Pd4ZrSc3 in R-3m, No. 166; r²SCAN; worst-axis ρ0λ: 11.7 ×10⁻¹⁶ Ω m²
GaMnNi2 in I4/mmm, No. 139; r²SCAN; enthalpy of formation: -0.4 eV atom⁻¹; vs measured: GaMnNi2 (Fm-3m): formation enthalpy = -119 kJ/mol (give or take 0.04, by high-temperature direct reaction calorimetry)
ZrS2O8 in Pnma, No. 62; r²SCAN; electric field gradient Vzz at Zr: -4.16 ×10²¹ V/m²; quadrupole asymmetry parameter for zirconium: 0.79; absolute value of eQV_zz/h at the zirconium nucleus: 17.7 MHz; highest-frequency Zr NQR line: 4.85 MHz
MnSrBaTe3 in Pnma, No. 62; r2SCAN+rVV10 shifted to the HSE06 gap; calculated absorption onset energy minus bandgap: 0.34 eV; lowest photon energy with direct absorption coefficient α_dir ≥ 10 μm⁻¹: 2.94 eV; absorption coefficient at 589 nm from direct transitions: 0.00 per μm; maximum theoretical PV efficiency for a 0.5-micrometer-thick absorber (direct absorption only): 11.9 %
Co2PaO4 in Imma; r2SCAN+U; energy above the convex hull: 131 meV per atom; calculated density: 8.63 g cm⁻³; SOC-corrected formation energy: -2.385 eV atom⁻¹
Cu2AgSiF8 in P-1, No. 2; r2SCAN+U; electric field gradient Vzz at Si: -0.45 ×10²¹ V/m²; quadrupole asymmetry parameter for silicon: 0.11
Sn3Ca5Sr2N2 in Cmmm, No. 65; r²SCAN; average Bader charge of Sr: 1.32 e; average Bader charge of Ca: 1.35 e; average Bader charge of Sn: -1.78 e; average Bader charge of N: -2.05 e
IrRuNiV in Pmmm, No. 47, ruthenium-99 Mössbauer spectra; r²SCAN; ruthenium isomer shift referenced to metallic ruthenium: 0.00 mm/s; e²qQ for Ru: 0.41 mm/s; electric field gradient Vzz at Ru: 5.24 ×10²¹ V/m²; quadrupole asymmetry parameter for ruthenium: 0.37
Ni4Co2Sc in I4/mmm, No. 139; r²SCAN; site-resolved magnetic moment (Sc): -0.16 Bohr magnetons; site-resolved magnetic moment (Co): 1.98 Bohr magnetons; site-resolved magnetic moment (Ni): 0.54 Bohr magnetons
In2Sc5 in R-3m, No. 166; r²SCAN; electric field gradient Vzz at In: 1.11 ×10²¹ V/m²; quadrupole asymmetry parameter for indium: 0.00; absolute value of eQV_zz/h at the indium nucleus: 20.7 MHz; highest-frequency In NQR line: 3.45 MHz
SnMn5 in Cmmm, No. 65; r²SCAN; nearest-neighbour Mn–Mn distance: 2.67 Å; Mn–Sn nearest-neighbor distance: 2.87 Å
CoFe5 in C2/m, No. 12; r²SCAN; electric field gradient Vzz at Co: 0.90 ×10²¹ V/m²; quadrupole asymmetry parameter for cobalt: 0.59; absolute value of eQV_zz/h at the cobalt nucleus: 9.15 MHz; highest-frequency Co NQR line: 1.89 MHz
Cr3CsF9 in P6/mmm, No. 191; HSE; maximum absolute site-projected moment within Cr spheres: 2.73 Bohr magnetons
Ba3Si3ON5Cl in Cc, No. 9; r²SCAN; energy above the convex hull: 35 meV per atom; cohesive energy (E_coh): 5.48 eV atom⁻¹; calculated density: 4.73 g cm⁻³
C5H4Br2S4 in P21/c, No. 14; r2SCAN+rVV10 shifted to the HSE06 gap; long-wavelength index of refraction: 2.06; optical dielectric constant: 4.23; n at 589 nm: 2.18; static electronic birefringence: 0.388; optical birefringence at 589 nm: 0.527; Abbe no.: 8.9
Ce2Sb in I4/mmm, No. 139; r2SCAN+rVV10; Im ε_inter at ħω = 0.5 eV: 53; Im ε_inter at ħω = 0.75 eV: 39; Im ε_inter at ħω = 1 eV: 23; Im ε_inter at ħω = 1.25 eV: 19; Im ε_inter at ħω = 1.5 eV: 15; Im ε_inter at ħω = 2 eV: 13
Zr5S8 in C2/m, No. 12; r²SCAN; optical absorption per unit volume of a small spherical particle in water between 400 and 700 nm: 12 μm²/μm³; optical absorption per unit volume of a small spherical particle in water between 700 and 1350 nm: 13 μm²/μm³
KIrHCl6 in P1; r2SCAN+rVV10; average iridium spin moment with its induced spin polarisation included: 1 Bohr magnetons
Sc2Te3 in P21/m, No. 11; r2SCAN shifted to the HSE06 gap + spin-orbit coupling; calculated absorption onset energy minus bandgap: 0.41 eV; lowest photon energy with direct absorption coefficient α_dir ≥ 10 μm⁻¹: 1.66 eV; absorption coefficient at 589 nm from direct transitions: 19 per μm; maximum theoretical PV efficiency for a 0.5-micrometer-thick absorber (direct absorption only): 14.6 %
MgYb2Si2 in P4/mbm, No. 127; r²SCAN; spectral position of the reflectivity minimum: 600 nm; R_min at the reflectivity dip: 39 %
Al11FeSr in C2/m, No. 12; r²SCAN; G: 44.7 GPa; Young's modulus: 112 GPa; negative ratio of transverse to axial strain: 0.26; calculated density: 3.28 g cm⁻³; hydrostatic bulk modulus: 75.7 GPa; A^U: 0.48
Sr2Cu4Al5 in Fmmm; r²SCAN; enthalpy of formation: -0.2 eV atom⁻¹
Cs2TlTeSe in P21/m; r2SCAN+rVV10; enthalpy of formation: -1.0 eV atom⁻¹
SnAu2Ag4 in C2/m, No. 12; r²SCAN; Au–Sn nearest-neighbor distance: 2.80 Å; nearest-neighbour Ag–Ag distance: 2.83 Å
Al6Fe6Hf in Immm, No. 71; r²SCAN; elastic stiffness C11: 308 GPa; elastic stiffness C12: 26.9 GPa; elastic stiffness C13: 69.4 GPa; elastic stiffness C22: 333 GPa; elastic stiffness C23: 21.4 GPa; elastic stiffness C33: 318 GPa
orthorhombic FeYbO3; r2SCAN+U; density-of-states mass of conduction electrons: 35 mₑ; effective density of states in the conduction band at 300 K: 5.2e+21 cm^-3; separation between the lowest conduction band and the next one of the same spin: 0.00 eV; valence-band hole effective mass: 4.3 mₑ; DOS effective mass m*_DOS (holes): 6.9 mₑ; Nv at 300 K: 4.5e+20 cm^-3
FeCuI2Cl2 in P1, No. 1; r2SCAN+U+rVV10; VB1–VB2 splitting in the spin channel of the VBM: 0.03 eV
AuTi2ZrN in P4/mmm, No. 123; r²SCAN; optical absorption per unit volume of a small spherical particle in water between 400 and 700 nm: 16 μm²/μm³; optical absorption per unit volume of a small spherical particle in water between 700 and 1350 nm: 4.5 μm²/μm³
YLa3 in R-3m, No. 166; r²SCAN; net magnetization: 0.0 μB per atom
CsPu(PO4)2 in P-3; r²SCAN; enthalpy of formation: -2.6 eV atom⁻¹
Ir3RhGe4 in Pm, No. 6; r²SCAN; Im ε_inter at ħω = 0.5 eV: 19; Im ε_inter at ħω = 0.75 eV: 13; Im ε_inter at ħω = 1 eV: 10; Im ε_inter at ħω = 1.25 eV: 11; Im ε_inter at ħω = 1.5 eV: 11; Im ε_inter at ħω = 2 eV: 16
Mg4PdGa in I422; r²SCAN; plasma frequency ωp: 5.70 eV; root-mean-square Fermi velocity: 8.74 ×10⁵ m/s; ρ·λ: 14.0 ×10⁻¹⁶ Ω m²; minimum plasma energy ħω_p: 5.44 eV; maximum Drude plasma frequency: 5.83 eV; electrical resistivity times electron mean free path (ρ·λ) for transport along the best axis: 13.7 ×10⁻¹⁶ Ω m²